| Crystal | Space group | experiment | Method | V/N [Å^3/atom] |
|---|---|---|---|---|
| Sn3Ag4In5 | Cm | - | DFT-PBEsol | 22 |
| Be2CdZnSe4 | Cm | - | PET-OMat-S (machine-learned potential) | 22 |
| WMoN2 | I4mm | - | PET-OMat-S (machine-learned potential) | 12 |
| Pd2Ni3 | C2/m | - | DFT-PBE | 13 |
| scandium aluminate | Cm | ScAlO3 (Pnma): volume = 9.30 Å³/atom (283 K, diffraction) | SevenNet-l3i5 (machine-learned potential) | 11 |
| PtNiCu2 | Cm | - | PET-OMat-S (machine-learned potential) | 13 |
| SnPtS4 | C2/m | - | PBE+D3(BJ) | 20 |
| Zr2GeSiO8 | P2/m | - | DFT-r2SCAN | 11 |